Simulation summary

Compound  Space group  Case  Functional  Calculated band gap E$_{g}$ [eV]  measured
NbReS$_{2}$Te$_{2}$  -  nanosheet, under an in-plane biaxial strain of +2.4%  r2SCAN meta-GGA  0.53  -
La3ScAg4  Im-3m  -  vdW-DF-C09  0.00  -
Sc4InN5  R-3m  -  DFT-LDA  0.38  -
spinel CdSe$_{4}$Y$_{2}$  -  -  r2SCAN meta-GGA  1.08  -
InN$_{3}$Sc$_{2}$  P$\bar{3}$m1  -  LAK  1.65  -
WC-type NNb  -  +0.5% (0001) biaxial strain  DFT-LDA  0.00  unstrained NNb (phase not stated): band gap 0 eV (a metal, no gap)
CFKO$_{3}$Sr  P$\bar{6}$m2  +2% (0001) biaxial strain  DFT (PBEsol)  4.27  unstrained CFKO3Sr (P-6m2): optical gap 6.36 eV (single crystal, UV transmission cut-off wavelength)
rock-salt NZr  -  +3% axial strain along [111] at fixed cross-section  DFT (PBEsol)  0.00  unstrained NZr (Fm-3m): band gap 0 eV (a metal, no gap)
Ba$_{2}$CeS$_{6}$W  P4/mmm  -  r2SCAN meta-GGA  0.00  -
BeBr2  Ibam  +1.5% uniaxial strain along [001]  revPBE+D3(BJ)  5.58  -
Mo$_{3}$N$_{4}$W  P6$_{3}$mc  -  r2SCAN+SOC  0.00  -
Pb$_{2}$SSe  R$\bar{3}$m  -  HSE06 hybrid DFT  0.89  PbS0.5Se0.5 (alloy, Fm-3m): band gap 0.33 eV (300 K)
CoPdSi$_{2}$  P2$_{1}$  -  r2SCAN meta-GGA  0.00  -
LuO$_{4}$Ta  P$\bar{4}$m2  in the unit cell of ScTaO$_{4}$  SCAN  2.43  -
S$_{3}$Te$_{5}$W$_{4}$  P3m1  -  HSE06 hybrid DFT  0.42  -
HfSSe$_{3}$Zr  P3m1  +0.75% (0001) biaxial strain  DFT-LDA  0.27  -